According to MACE-MPA-0+D3(BJ) (machine-learned potential), MoWSe2Te2 [P-6m2, hexagonal] (-1.2% biaxial strain in the (0001) plane) has an average volume per atom of 22 A^3/atom. According to DFT (PBE), LaBiAl2O6 [I-42m] (-0.75% biaxial strain in the (001) plane) has an average volume per atom of 11 A^3/atom. At the PET-OMat-S (machine-learned potential) level, Co6NbTi [P4/mmm, tetragonal] (+0.75% biaxial strain in the (001) plane) shows an average volume per atom of 12 A^3/atom. Measurements on CdSe (P63mc) find a volume of 28.05 Å³/atom (diffraction). At the DFT (r2SCAN) level, zinc-blende CdSe shows an average volume per atom of 29 A^3/atom. According to MACE-MPA-0 (machine-learned potential), YGaIn2N4 [Pm, monoclinic] (at 1.5 GPa) has an average volume per atom of 15 A^3/atom. According to DFT-LDA, InBP2 [R3m, rhombohedral] (-1% biaxial strain in the (0001) plane) has an average volume per atom of 17 A^3/atom. At the MACE-MPA-0 (machine-learned potential) level, SnTiSr2O6 [I4/m, tetragonal] (-1.6% uniaxial strain along [100]) shows an average volume per atom of 13 A^3/atom. At the DFT (PBE) level, Ge3Si3N8 [C2, monoclinic] (+2.25% biaxial strain in the (010) plane) shows an average volume per atom of 11 A^3/atom. At the DFT (PBEsol) level, Al2NiCo [P4/mmm, tetragonal] (+2% biaxial strain in the (001) plane) shows an average volume per atom of 12 A^3/atom. At the PET-OMat-S (machine-learned potential) level, InSc3Y2Sb6 [Cm, monoclinic] shows an average volume per atom of 28 A^3/atom. According to LAK, Ge2ZrTiO6 [Fm-3m, cubic] has an average volume per atom of 13 A^3/atom. At the PET-OMat-S (machine-learned potential) level, ZnCdSe2 [Cm, monoclinic] shows an average volume per atom of 27 A^3/atom. According to DFT (PBEsol), NiCo4Mn5 [P4/mmm, tetragonal] has an average volume per atom of 11 A^3/atom. According to DFT-LDA, BiS [Fm-3m, cubic] has an average volume per atom of 25 A^3/atom. According to DFT (PBE), NbZr2N3 [P-3m1, trigonal] has an average volume per atom of 12 A^3/atom. At the SevenNet-0 (machine-learned potential) level, In2Cd3GeO8 [Cm, monoclinic] (+0.75% biaxial strain in the (001) plane) shows an average volume per atom of 14 A^3/atom. When TaS2 (Fmm2) is measured, the volume is 35.06 Å³/atom (diffraction). At the DFT-LDA level, 1T-TaS2 shows an average volume per atom of 18 A^3/atom. According to PBE+U, NiCoK2O3 [C2/c, monoclinic] has an average volume per atom of 15 A^3/atom. According to PET-OMat-S (machine-learned potential), NiRuSi4 [R-3m, rhombohedral] has an average volume per atom of 14 A^3/atom. At the DFT-LDA level, cubic perovskite SnMgO3 shows an average volume per atom of 13 A^3/atom. At the DFT (PBEsol) level, Mg4PbSi [R3m] shows an average volume per atom of 23 A^3/atom. At the MACE-MPA-0 (machine-learned potential) level, VTiO4 [Cmmm, orthorhombic] (+1.6% biaxial strain in the (100) plane) shows an average volume per atom of 11 A^3/atom. Experiment gives unstrained AuRbSe (Cmcm) a volume of 31.76 Å³/atom (diffraction). According to DFT (PBEsol), AuRbSe [Cmcm, orthorhombic] (+1.5% biaxial strain in the (001) plane) has an average volume per atom of 33 A^3/atom. In experiments on CuLiO (I4/mmm), the volume is 11.50 Å³/atom (diffraction). According to MACE-MPA-0 (machine-learned potential), CuLiO [Cmme, orthorhombic] has an average volume per atom of 13 A^3/atom. According to PET-OMat-S (machine-learned potential), orthorhombic MgGeN2 [Pna21] (+1% biaxial strain in the (001) plane) has an average volume per atom of 12 A^3/atom. According to DFT (PBEsol), GaAl3P4 [P-43m, cubic] (-1.5% uniaxial strain along [001]) has an average volume per atom of 20 A^3/atom. According to DFT (PBE), WTaC2 [Pmm2, orthorhombic] (+1% biaxial strain in the (001) plane) has an average volume per atom of 11 A^3/atom. At the PBE+D3 level, CdGePAs [R3m, rhombohedral] (at 2 GPa) shows an average volume per atom of 24 A^3/atom. According to CHGNet 0.3.0 (machine-learned potential), HfTi2VO8 [Pmmm] (-3% uniaxial strain along [001]) has an average volume per atom of 11 A^3/atom. As measured, unstrained TiLi2O3 (C2/c) has a volume of 8.86 Å³/atom (diffraction). At the PET-MAD-S 1.6 (machine-learned potential) level, monoclinic TiLi2O3 (-1% biaxial strain in the (100) plane) shows an average volume per atom of 9 A^3/atom. According to DFT (r2SCAN), Sn6Cu5Au [P-3m1, trigonal] (at 2 GPa) has an average volume per atom of 19 A^3/atom. At the SevenNet-0 (machine-learned potential) level, ScInAl2As4 [I4/mmm] shows an average volume per atom of 21 A^3/atom.